- tetragonal Ag<sub>2</sub>CdSnTe<sub>4</sub> in I-42m: HSE06+D3 volume 32 Å³/atom
- tetragonal La<sub>5</sub>ZnTe<sub>4</sub> in I4/m: r2SCAN+rVV10 volume 33 Å³/atom
- CaLa2Te4 in I-42d: r2SCAN+rVV10 volume 32 Å³/atom
- orthorhombic Tl<sub>3</sub>Sn<sub>2</sub>Bi<sub>4</sub> in Cccm: r2SCAN+rVV10 volume 30 Å³/atom
- orthorhombic Ba<sub>6</sub>Bi<sub>3</sub>O in Cmc2<sub>1</sub>: r2SCAN+rVV10 volume 45 Å³/atom
- tetragonal CuZn<sub>2</sub>GaS<sub>4</sub> in I-4: HSE06 volume 19 Å³/atom [measured: CuZn2GaS4 (I-42m): volume 19.03 Å³/atom (299 K, diffraction)]
- orthorhombic PrZrIr in Pnma: r2SCAN volume 24 Å³/atom
- Mn3Ni in P63/mmc: r2SCAN volume 13 Å³/atom
- BaCuGe in P-6m2: r2SCAN volume 26 Å³/atom
- monoclinic Ag<sub>2</sub>ZnIn<sub>2</sub>S<sub>5</sub> in Cm: r2SCAN volume 23 Å³/atom
- tetragonal diplatinum silicide in I4/mmm: r2SCAN volume 15 Å³/atom [measured: volume 15.49 Å³/atom (diffraction)]
- tetragonal lead titanate in P4mm: r2SCAN+U volume 13 Å³/atom [measured: volume 12.63 Å³/atom (diffraction)]
- monoclinic Hf<sub>4</sub>C<sub>2</sub>N in C2/m: r2SCAN volume 14 Å³/atom
- Sc5SbTe5 in C2/m: r2SCAN volume 27 Å³/atom
- monoclinic LiYMgWO<sub>6</sub> in P2<sub>1</sub>: PBE0 volume 11 Å³/atom
- monoclinic Cd<sub>3</sub>PCl<sub>3</sub> in Pm: r2SCAN volume 30 Å³/atom [measured: Cd3PCl3 (P-3m1): volume 25.71 Å³/atom (diffraction)]
- orthorhombic Na<sub>2</sub>Mg<sub>3</sub>F<sub>8</sub> in Cmcm: r2SCAN+rVV10 volume 11 Å³/atom
- triclinic AgMn<sub>2</sub>(PO<sub>4</sub>)<sub>2</sub> in P-1: r2SCAN+U volume 13 Å³/atom
- orthorhombic NaLiTe in Pnma: r2SCAN volume 24 Å³/atom [measured: volume 25.07 Å³/atom (diffraction)]
- hexagonal calcium selenide in P6<sub>3</sub>/mmc: HSE06 volume 32 Å³/atom
- orthorhombic Ga<sub>2</sub>SiO<sub>5</sub> in Pnnm: r2SCAN volume 12 Å³/atom
- orthorhombic Sc<sub>4</sub>SbTe<sub>3</sub> in Cmmm: r2SCAN+rVV10 volume 25 Å³/atom
- BaMgGe in P4/nmm: r2SCAN+rVV10 volume 28 Å³/atom [measured: volume 28.42 Å³/atom (diffraction)]
- wurtzite CdSe in P63mc: r2SCAN volume 29 Å³/atom [measured: volume 28.05 Å³/atom (diffraction)]